Simulation summary

1. VGaC₂ (P3m1), +2% biaxial strain in the (0001) plane, other dimensions held: r²SCAN (remark: doubtful: the average over energy may be far from the value at the Fermi level itself, and can even change the other way) D(E) averaged from about 0.4 eV below to about 0.4 eV above E$_{F}$ 0.316 states/eV per atom
2. ZnSnO$_{3}$ (R32): DFT-LDA directionally averaged hole effective mass (harmonic mean) 1.599 m_e, G$_{Hill}$ 62.72 GPa, polycrystalline Young's modulus (Hill) 169.2 GPa, stiffness matrix element C11 298.3 GPa, stiffness matrix element C12 169.7 GPa
3. Hg$_{3}$Cd$_{4}$SeTe$_{6}$ (Cm): PET-MAD-S 1.6 (machine-learned potential) formation energy -0.44 eV atom⁻¹
4. ScInGaN3 (Imm2), -2.4% biaxial strain in the (001) plane: B3LYP calculated electronic band gap 2.64 eV
5. MgCr$_{4}$O$_{8}$ (F$\bar{4}$3m), in the ferromagnetic phase: GGA-PBE a-axis length 8.338 Å, crystallographic density D$_{x}$ 4.128 g/cm3, mean NN distance 1.949 Å
6. tetragonal PbTiO$_{3}$, at 8 GPa: GGA-PBE calculated electronic band gap 1.66 eV
7. KZnAs (P6$_{3}$mc): GGA-PBEsol average volume per atom 28.6 Å^3/atom [measured: KZnAs (P63/mmc): volume = 26.43 Å³/atom (diffraction)]
8. Au$_{2}$Ag$_{3}$Pd$_{3}$ (P4mm): GGA-PBEsol calculated electronic band gap 0.00 eV
9. Hf$_{2}$SnGeO$_{8}$ (Cmmm), (001) biaxial strain, ε = -0.5%: SCAN CBM effective mass 0.36 m_e
10. In$_{3}$GaTe$_{2}$Se$_{2}$ (Cm): PBE+D3(BJ) a-axis length 17.26 Å, lattice constant b 4.099 Å, unit cell dimension c 7.113 Å, crystallographic density D$_{x}$ 5.533 g/cm3, mean NN distance 2.652 Å, conventional-cell β 99.36 °
11. SiO2 (Pna21): PET-OMAD-S (machine-learned potential) average volume per atom 15.2 Å^3/atom [measured: SiO2 (P3221): volume = 12.56 Å³/atom (diffraction)]
12. TaNb2N3 (Cmcm), Cmcm order with 56% unlike pairs: GGA-PBE crystallographic density D$_{x}$ 10.55 g/cm3, mean NN distance 2.210 Å, a-axis length 2.977 Å, lattice constant b 15.48 Å, unit cell dimension c 5.584 Å